Simulation summary

r²SCAN predicts that CdPbF4 (space group #141) has a formation energy of -2.51 eV/atom.
derived from diffusion Monte Carlo on cohesion (with LDA's fixed nodes, against r2SCAN+rVV10) predicts that AsSeI (space group #5) has a reduction in cohesive energy by diffusion Monte Carlo of 0.20 eV/atom.
r2SCAN+U+rVV10 fit to orders gives RbCoO2 (space group I-42d) a magnon band width W_mag (fit to spin configurations) of 147 meV, a Curie–Weiss temperature Θ_CW from exchange parameters fitted to magnetic orderings of -1452 K and a magnon speed from a fit to the energies of magnetic configurations of 46.1 km/s.
r²SCAN gives ScNaSe2 (space group #59) a calculated band-gap energy of 1.56 eV.
LDA against the same mixture predicts that Ac6Sr2O11 (space group #166) (compare: mixture) has a LDA energy relative to the mixture of competing phases of 45 meV per atom.
r²SCAN gives Cd2PtCa2Sr3 (space group #69) an atomic volume of 33.7 Å³/atom.
GGA-PBE gives MnLa3N5 (space group #140) a calculated band-gap energy of 0.00 eV.
GGA-PBE gives pyrite-type FeTe2 (space group Pa-3) an atomic volume of 20.6 Å³/atom. Measurements on FeTe2 (Pnnm) find a volume of 21.44 Å³/atom (diffraction).
GGA-PBE gives La2SeS2 (space group Pnma) an atomic volume of 26.2 Å³/atom.
r²SCAN gives Bi4IrK (space group #140) a formation energy of -0.12 eV/atom.
GGA-PBE predicts that BiNa6Sb (space group #166) has a net magnetization of 0.00 μB/atom.
r²SCAN gives AuBrF (space group #72) a D_calc of 7.19 g/cc, an energy relative to competing phases of 35 meV per atom and an atomization energy per atom of 2.48 eV/atom.
GGA-PBEsol gives AgSrAs (space group #194) a formation energy of -0.81 eV/atom.
r2SCAN+rVV10 gives ScKCs2Br6 (space group #87) an atomic volume of 36.6 Å³/atom.
HSE predicts that GaAcO3 (space group #167) has a formation energy of -2.78 eV/atom.
r2SCAN+U+rVV10 predicts that rocksalt MnO has a largest atom-resolved magnetic moment of 4.24 μB, a magnetization of 0.00 T and an E(lowest non-FM order) − E(FM) of -75 meV per magnetic atom. Measurements on it find an ordered moment of 4.7 μB (rock-salt, for Mn).